Simulation summary

According to DFT (PBEsol), Pd₃In (No. 221) (remark: doubtful) has an average vF of 3.515 10⁵ m/s. At the r2SCAN+D3(BJ) level, In₃GaTe₂Se₂ (No. 8) shows an atomic volume of 31.9 Å3/atom. At the PET-OMAD-S (machine-learned potential) level, Na₃NbS₂Se₂ (No. 42) shows a lowest optical phonon frequency at Γ (imaginary shown as negative) of 54.56 cm^-1. At the PET-OMAD-S (machine-learned potential) level, CaRuAl₂ (No. 123) shows a heat of formation of -0.42 eV/atom. At the DFT (PBEsol) level, YLuV₂O₈ (No. 82) shows a lowest optical phonon frequency at Γ (imaginary shown as negative) of 126.0 cm^-1. At the optPBE-vdW level, Mg3ZnO4 (Imm2) shows a calculated electronic band gap of 2.55 eV. At the rVV10 level, WReSSe₃ (No. 31) shows a calculated electronic band gap of 0.00 eV. At the DFT (PBEsol) level, Y4AsS3 (I4/mmm) shows an atomic volume of 21.2 Å3/atom. At the SevenNet-0 (machine-learned potential) level, MgSrPdAg (No. 160) shows a heat of formation of -0.46 eV/atom. According to HSE06 hybrid DFT, SrCa₃Au₄P₄ (No. 12) has a mixing enthalpy with respect to P63/mmc SrAuP and P63/mmc CaAuP of 4.355 meV per atom. According to DFT (PBEsol), HgGaAlSe₄ (No. 82) has a mean electronic dielectric constant ε∞ of 8.071 and a mean long-wavelength refractive index of 2.841. At the DFT (PBEsol) level, MgHfF6 (C2/m) (remark: doubtful) shows a directionally averaged hole effective mass (harmonic mean) of 3.429 m0. At the MACE-MPA-0 (machine-learned potential) level, CaCdAg₄ (No. 216) shows an atomic volume of 21.2 Å3/atom. According to HSE06 hybrid DFT, InSnSb (P3m1) has a bulk modulus of 34 GPa. According to DFT (PBEsol), cubic VFeSb (+1.5% [001] uniaxial strain) (remark: without LO-TO splitting) has an ω_max(Γ) of 280 cm^-1. At the DFT (PBEsol) level, Lu₃NbO₇ (No. 63) shows an atomic volume of 12.3 Å3/atom. At the DFT (PBEsol) level, orthorhombic barium disilicide (uniaxial ε_[010] = -3%, ε⊥ = 0) (remark: without LO-TO splitting) shows an ω_max(Γ) of 491 cm^-1. As measured, BaSi2 (orthorhombic, Pnma) has a highest zone-centre phonon of 486 cm⁻¹ (film, Raman microscopy). According to r2SCANh, HgSe (Pnma) (-1.5% biaxial strain in the (100) plane) has a calculated minimum vertical band gap of 0.844 eV. As measured, unstrained HgSe (F-43m) has a band gap of 0.0 eV (zero-gap material). According to DFT (PBEsol), Sc3TiIr4 (P4/mmm) has an elastic constant C33 of 239.3 GPa, an elastic constant C44 of 86.84 GPa, a polycrystalline Poisson's ratio ν (Hill average) of 0.325, a polycrystalline longitudinal sound velocity of 4.810 km/s, a polycrystalline transverse sound velocity of 2.448 km/s and a Debye temperature derived from elastic moduli of 325.1 K. At the MS2 level, InGa₂AsSb₂ (No. 156) shows a DOS within ~0.2 eV of EF of 0.064 states/eV per atom. At the r2SCAN+rVV10 level, VS2 (R-3m) (-0.8% biaxial strain in the (0001) plane) shows a DOS within ~0.2 eV of EF of 0.333 states/eV per atom, an average vF of 3.977 10⁵ m/s, a spin polarization around the Fermi energy of -5.83 % and a maximum local spin moment of 0.831 μB. At the RPA@r2SCAN level, AlInSSe2 (Cc) shows a heat of formation of -0.93 eV/atom. According to PET-OMat-S (machine-learned potential), B19 TiAu martensite (remark: without LO-TO splitting) has an ω_max(Γ) of 196 cm^-1. According to GFN1-xTB (tight binding), 6H-silicon carbide (No. 186) (+0.8% isotropic strain within the (0001) plane) has a calculated minimum vertical band gap of 2.964 eV. As measured, unstrained SiC (3C, F-43m) has a smallest direct gap of 6.0 eV (298 K). According to DFT-LDA, Y₂PtAu (No. 38) (in the unit cell of Y₂PtCu) has a DOS within ~0.2 eV of EF of 0.601 states/eV per atom and an average vF of 4.554 10⁵ m/s. At the DFT-LDA level, zinc-blende aluminum phosphide (No. 216) (remark: without LO-TO splitting) shows an ω_max(Γ) of 440 cm^-1. Experimentally, it has a zone-centre TO phonon of 54.6 meV (300 K). According to MACE-MPA-0 (machine-learned potential), ScAgO (No. 129) has a VRH shear modulus G of 27.20 GPa, a modulus of elasticity (Hill average) of 69.75 GPa, an elastic constant C11 of 98.70 GPa, an elastic constant C12 of 62.19 GPa, an elastic constant C13 of 35.61 GPa and an elastic constant C33 of 54.93 GPa. At the r2SCAN meta-GGA level, V₂Ru₃Ir₃ (No. 187) shows a DOS within ~0.2 eV of EF of 1.105 states/eV per atom. At the DFT-LDA level, TaNi2Cu (I4/mmm) shows a DOS within ~0.2 eV of EF of 0.811 states/eV per atom and an average vF of 1.846 10⁵ m/s. According to r2SCAN meta-GGA, YScIn₂N₄ (No. 12) has an atomic volume of 12.8 Å3/atom. At the WC level, ordered AlP₀.₈As₀.₂ (No. 119) (remark: doubtful: it includes the strain energy of another functional's geometry) shows a heat of formation of -0.57 eV/atom. At the HSE06 hybrid DFT level, Y₂Pd₂CdHgGe₄ (No. 21) shows a DOS within ~0.4 eV of EF of 0.197 states/eV per atom and a frequency of the highest optical mode at Γ in the computed cell of 285.8 cm^-1.